DFT results

1. ZnI₂ (space group #115): r²SCAN V/N 38.3 A^3/atom
2. MoZn₃O₆ (space group #146): r²SCAN V/N 10.8 A^3/atom
3. Co₂B (space group #140), (001)-oriented surface: r²SCAN vacuum work function 5.15 eV
4. ZnBa₂TeO₆ (space group #225): HSE calculated direct band gap 2.71 eV, bandgap calculated with spin–orbit coupling (SOC) 2.71 eV; vs measured: ZnBa2TeO6 (12-layer polytype, R-3m): band gap 3.52 eV (powder, UV-visible absorption)
5. Be2SnSiAs4 (space group I-4): r²SCAN V/N 20.6 A^3/atom
6. Co4Ni4Pd (space group I4/mmm): r²SCAN formation energy 0.03 eV atom⁻¹
7. BaTeO₆S (space group #4): r²SCAN calculated density 4.56 g cm⁻³, ΔE vs. competing phases 67 meV/atom, atomization energy per atom 4.62 eV atom⁻¹
8. SnCu₃O₅ (space group #14): r2SCAN+rVV10 magnetization M 0.00 μB/atom
9. WAl₆O₁₂ (space group #148), (0001)-oriented surface: r²SCAN IP 7.14 eV
10. Mn₃Ti₂Zr₃ (space group #191): r²SCAN calculated density 6.23 g cm⁻³, ΔE vs. competing phases 15 meV/atom, atomization energy per atom 4.60 eV atom⁻¹, electronic density of states at the Fermi level N(EF) 0.90 per eV per atom
11. BiSbTe₃ (space group #11): r2SCAN+rVV10 V/N 34.2 A^3/atom
12. SnIn₁₀S₁₄ (space group #6), (102̄)-oriented surface: r2SCAN+rVV10 surface energy σ 0.53 J/m^2
13. FeMgGe (space group #129): r²SCAN V/N 16.0 A^3/atom
14. NiTi2Te4 (space group P-3m1): r2SCAN+rVV10 calculated density 6.84 g cm⁻³, atomization energy per atom 4.19 eV atom⁻¹, electronic density of states at the Fermi level N(EF) 0.384 per eV per atom
15. Fe₄NaN₄ (space group #87): GGA-PBEsol largest site-resolved magnetic moment 1.14 Bohr magnetons, spontaneous magnetization 0.00 T, absolute spin polarisation at the Fermi level 0.00 %, E(lowest non-FM order) − E(FM) -26 meV per magnetic atom
16. RuY₂LuGdBr₅ (space group #134): r²SCAN V/N 29.6 A^3/atom
17. AlZn₄LiSe₆ (space group #143): HSE calculated direct band gap 2.95 eV, bandgap calculated with spin–orbit coupling (SOC) 2.81 eV
18. Al₇TiLi₈Si₈ (space group #216), double counting: fixed, bands: pbesol, kelvin: 600: PBEsol+DMFT at 600 K with a fixed double counting, paramagnetic charge gap of the paramagnetic DMFT solution 0.0 eV, DMFT mass enhancement 1.62, electronic specific heat coefficient γ per formula unit from dynamical mean-field theory 40.6 mJ/(mol K²), largest long-time local moment (z component, paramagnetic DMFT) 0.84 Bohr magnetons, largest unscreened (instantaneous) local moment along one axis within DMFT 1.76 Bohr magnetons
19. NaTiHF₆ (space group #15): HSEsol calculated band gap 6.96 eV
20. O3-CrLiO₂: r2SCAN+U+rVV10 formation energy -2.41 eV atom⁻¹
21. Fe₉F₃₁ (space group #164): r2SCAN+U V/N 13.2 A^3/atom
22. Cu4ZrTi2O8 (space group P2/m): r²SCAN formation energy -2.19 eV atom⁻¹
23. HfZrSnO6 (space group P21/c): r2SCAN+rVV10 calculated density 7.68 g cm⁻³, ΔE vs. competing phases 57 meV/atom, atomization energy per atom 6.84 eV atom⁻¹
24. Fe₂MnO₄ (space group #156): r2SCAN+U+rVV10 V/N 11.6 A^3/atom; vs measured: Fe2MnO4 (Fd-3m): volume 10.96 Å³/atom (diffraction)